Computed values

According to PBE+U, NaNi2AgF7 (sodium nickel silver fluoride) [C2/c] has a lattice constant a of 12.58 Å, a b-axis length of 7.336 Å, a unit-cell edge length c of 7.288 Å and a cell angle beta (conventional cell) of 123.2 deg.
Measurements on unstrained K3Sb (P63/mmc) find a volume of 42.02 Å³/atom (diffraction). According to SevenNet-l3i5 (machine-learned potential), hexagonal K3Sb (+1% biaxial strain in the (0001) plane) has a volume of 44.9 Å3/atom.
At the HSEsol level, La2ScAlO6 (lanthanum scandium aluminum oxide) [R-3] (+1.6% biaxial strain in the (0001) plane) shows a computed minimum vertical band gap of 6.013 eV.
According to DFT-r2SCAN, the Bi-Au-Pd-Sn compound BiAuPdSn [P3m1] has a computed energy band gap of 0.00 eV.
At the r2SCAN+SOC level, TaNbP2 (tantalum niobium phosphide) [P3m1] shows a Fermi velocity averaged over the Fermi surface of 2.356 10⁵ m/s.
According to revPBE, EuSi2 (europium silicide) [I4_1/amd] has a computed energy band gap of 0.00 eV.
At the DFT (LDA) level, K2WF4Cl2 [P4/mmm] (remark: doubtful: it includes the strain energy of another functional's geometry) shows a formation energy per atom of -1.92 eV atom⁻¹.
At the r2SCAN+D3(BJ) level, TaWAs2Cl2 [P-6m2] (at 8 GPa) shows a volume of 17.0 Å3/atom.
According to GLLB-SC, Mo2SSe3 [P3m1] (+3% biaxial strain in the (0001) plane, other dimensions held) has a computed minimum vertical band gap of 1.001 eV.
According to DFT-PBEsol, KNbS3 (potassium niobium sulfide) [R3m] has a computed energy band gap of 0.20 eV.
According to DFT-PBEsol, InGaAlAs3 (indium gallium aluminum arsenide) [Imm2] (on the lattice of InGaAlP3) has a nearest-neighbor distance averaged over all atoms of 2.397 Å and an average nearest-neighbor distance at the 4-coordinate As site of 2.424 Å.
According to DFT-PBE, the Nb-Ta-Co compound NbTaCo6 [P4/mmm] has a volume of 12.0 Å3/atom.